| Compound | Space group | System | Theory | Remark | Result | measured |
|---|---|---|---|---|---|---|
| MgIr8 | I4/mmm | (110) face, 11.5-Å-thick slab | HSEsol | - | calculated electronic band gap 0.00 eV | - |
| Mg3Zn4Se7 | R3m | - | DFT (PBEsol) | - | bulk modulus B 56 GPa | - |
| SnGeTe3 | P-31m | neutral Te-on-Sn antisite, 30-atom cell, from the pure elements | MS-PBEl | doubtful: it includes the strain energy of another functional's geometry | formation energy 0.83 eV | - |
| Li4BaBi2 | R-3m | (10-10) face, 5.6-Å-thick slab | hybrid DFT (HSE06) | doubtful: the cells may differ in a second way, such as a distortion that only some of them made, so their differences needn't come from the stated change | E_vac − E_CBM 2.37 eV | - |
| Zr2AuC | Cmcm | (001) face, 9.3-Å-thick slab | r²SCAN+SOC | - | mean density of states in a window of roughly ±0.2 eV centred on E_F 0.705 states/eV per atom | - |
| BaCoTe2O8 | C2/m | (100) face, 8.4-Å-thick slab | PET-OMat-S (machine-learned potential) | - | surface formation energy 0.58 J/m² | - |
| Ag2Sn | C2/m | As dopant on a Sn site, sublattice concentration 1/12 | DFT (r2SCAN) | - | substitution energy E_sub 0.13 eV | - |
| CaScAsO | Pmma | neutral As-on-Sc antisite, 32-atom cell | r²SCAN0 | - | calculated largest spacing between adjacent energy levels near the Fermi level 1.915 eV; calculated electronic gap between occupied and empty levels 1.915 eV | - |
| Mg3BN3 | P63/m | neutral B antisite on the N site, 28-atom simulation cell, with respect to the elemental phases | DFT (r2SCAN) | - | formation energy 5.76 eV | - |
| Zr2Pt3Se10 | P-3m1 | neutral Pt monovacancy (site 2 of 2), 45-atom simulation cell, with respect to the elemental phases | r²SCAN+D3(BJ) | - | formation energy 3.68 eV | - |
| Na3NbS2Se2 | Fmm2 | Sb dopant on a Se site, sublattice concentration 1/8 | DD-RSH-CAM | - | calculated electronic gap between occupied and empty levels 1.153 eV; total magnetic moment per cell 1 μ_B; largest atomic spin magnetic moment 0.351 μ_B | - |
| GeS | R3m | (11-20) face, 11.3-Å-thick slab | DFT (LDA) | - | E_vac − E_CBM 4.20 eV | GeS (Pnma): electron affinity 4.11 eV (photoemission ionisation energy minus band gap) |